Calculated properties

Al₃N₂As (Imm2, #44), neutral antisite As on the Al sublattice (4-fold site), pure-element reservoirs, 30-atom supercell by MACE-MPA-0 (machine-learned potential) → energy of formation 2.96 eV
PtRu₃ (P-6m2, #187), with -1% equibiaxial strain applied parallel to (0001) by r²SCAN → density of states within about 0.4 eV of the Fermi energy 0.974 states/eV per atom
ordered Ga₀.₅Al₁.₅O₃ (R-3, #148) by r2SCAN+rVV10 → calculated max. energy gap near EF 5.256 eV, calculated HOMO-LUMO gap 5.256 eV [experimental value: Ga0.5Al1.5O3 (alloy, R-3c): band gap = 7.88 eV (film, XPS energy-loss onset)]
AlIn₂BSb₄ (Pmm2, #25) by MACE-MPA-0 (machine-learned potential) → cell volume per atom 29.7 A^3/atom